We ran HSE on Al2SiSe [I-42d] and found that its formation enthalpy is -0.37 eV atom⁻¹. We ran r2SCAN+rVV10 on Zn2In2GaAs3Te2 [C2] and found that its formation enthalpy is -0.41 eV atom⁻¹. We ran r²SCAN on Ag2GaBO4 [Pc] and found that its formation enthalpy is -1.46 eV atom⁻¹. When triclinic tin niobium sulfide (SnNbS3) [P-1] is calculated with r2SCAN+rVV10, the formation enthalpy is -0.92 eV atom⁻¹. We ran HSE on monoclinic cesium indium sulfide (CsInS2) [C2/c] and found that its formation enthalpy is -1.10 eV atom⁻¹. We ran GGA-PBEsol on FeSi [Pm-3m] and found that its formation enthalpy is -0.62 eV atom⁻¹. As measured, FeSi (P213) has a formation enthalpy of -76.9 kJ/mol (298 K). When monoclinic Sn3As2O [Cm] is calculated with r²SCAN, the formation enthalpy is -0.32 eV atom⁻¹. When Mg3Pt [Pm-3m] is calculated with r²SCAN, the formation enthalpy is -0.50 eV atom⁻¹. Measurements on Mg3Pt (P63cm) find a formation enthalpy of -215.6 kJ/mol (powder, 298 K, solution calorimetry). When HfTa2N [P4/nmm] is calculated with r²SCAN, the formation enthalpy is -0.93 eV atom⁻¹. When rhombohedral In2(CO3)3 [R-3c] is calculated with HSE, the formation enthalpy is -1.45 eV atom⁻¹. When ZnAlMoO4 [P-4m2] is calculated with r²SCAN, the formation enthalpy is -2.35 eV atom⁻¹. We ran r2SCAN+rVV10 on orthorhombic zinc beryllium sulfide (Zn2BeS3) [Cmc2_1] and found that its formation enthalpy is -1.05 eV atom⁻¹. When monoclinic TlSbO2 [C2/c] is calculated with r2SCAN+rVV10, the formation enthalpy is -1.21 eV atom⁻¹. When monoclinic CdNiGe2O6 [C2/c] is calculated with r²SCAN, the formation enthalpy is -1.61 eV atom⁻¹. When rhombohedral KBe6IBr12 [R-3] is calculated with r2SCAN+rVV10, the formation enthalpy is -1.12 eV atom⁻¹. When CaLa2Ga [P4/mmm] is calculated with r²SCAN, the formation enthalpy is -0.23 eV atom⁻¹. When monoclinic rubidium bismuth oxide (RbBi3O5) [Pc] is calculated with GGA-PBEsol, the formation enthalpy is -1.25 eV atom⁻¹. We ran r²SCAN on trigonal CsTa6C3Se6 [P-31m] and found that its formation enthalpy is -0.98 eV atom⁻¹. When SiAsS [P2/m] is calculated with HSE06+D3, the formation enthalpy is -0.34 eV atom⁻¹. We ran r2SCAN+rVV10 on hexagonal cadmium telluride (CdTe) [P6_422] and found that its formation enthalpy is -0.45 eV atom⁻¹. In experiments on CdTe (F-43m), the formation enthalpy is -93 kJ/mol, or -0.48 eV/atom. When K16O7(O2) [I4/mmm] is calculated with r²SCAN, the formation enthalpy is -1.13 eV atom⁻¹. We ran r²SCAN on orthorhombic Rh3SnBi intermetallic [Pnma] and found that its formation enthalpy is -0.27 eV atom⁻¹. When rhombohedral aluminum chromium oxide (Al4Cr10O21) [R3] is calculated with HSE, the formation enthalpy is -2.57 eV atom⁻¹. When Al(NH3)PO4 [P3] is calculated with r2SCAN+rVV10, the formation enthalpy is -1.87 eV atom⁻¹. When orthorhombic PdSnIrSbS2 [Pca2_1] is calculated with r2SCAN+rVV10, the formation enthalpy is -0.56 eV atom⁻¹. We ran r²SCAN on orthorhombic ScPt5Ga2 intermetallic [Pbam] and found that its formation enthalpy is -0.78 eV atom⁻¹. We ran r²SCAN on Ba5Ru2O10 [P63/mmc] and found that its formation enthalpy is -2.35 eV atom⁻¹. We ran r2SCAN+U on monoclinic Ba7ZnFe8As16O44 [Pm] and found that its formation enthalpy is -1.91 eV atom⁻¹. When triclinic gallium titanium iridium oxide (Ga7Ti8IrO28) [P1] is calculated with HSE, the formation enthalpy is -2.45 eV atom⁻¹. We ran r2SCAN+rVV10 on K2MgP2S6 [P21/c] and found that its formation enthalpy is -1.04 eV atom⁻¹. We ran r²SCAN on orthorhombic palladium platinum germanide (Pd2PtGe3) [Pnma] and found that its formation enthalpy is -0.45 eV atom⁻¹. When monoclinic Be2Ge2AsP3 [C2] is calculated with r²SCAN, the formation enthalpy is -0.31 eV atom⁻¹.